DFT (PBEsol) predicts that ScAl$_{6}$GaN$_{8}$ [No. 156] (uniaxially strained by +3.6% along [0001], zero transverse strain) has an onset of strong absorption (10 per μm) of 3.637 eV, a reflectance at 589 nm of 17.45 %, a refractive index at 589 nm of 2.435, an extinction coefficient at 589 nm of 0.000, a refractive index at 193 nm of 2.679 and an extinction coefficient at 193 nm of 1.361. hybrid DFT (HSE06) gives Cd$_{2}$Al$_{3}$GaTe$_{8}$ [No. 5] a volume of 32.9 Å³ per atom. DFT (r2SCAN) predicts that PdCu$_{4}$ [No. 84] (-1.2% (001) biaxial strain) has a lattice constant a of 5.768 Å, a lattice constant c of 7.319 Å, a density of 9.837 g/cm³, a mean distance to the nearest neighbour of 2.530 Å, a shortest distance from Pd to its first shell of neighbours of 2.551 Å and a longest distance from Pd to its first shell of neighbours of 2.693 Å. As measured, unstrained PdCu4 (P42/m) has a = 5.826, c = 7.328 Å (diffraction). hybrid DFT (HSE06) predicts that HfZrTi2Nb4Ge4 [Amm2] has a calculated band gap of 0.00 eV.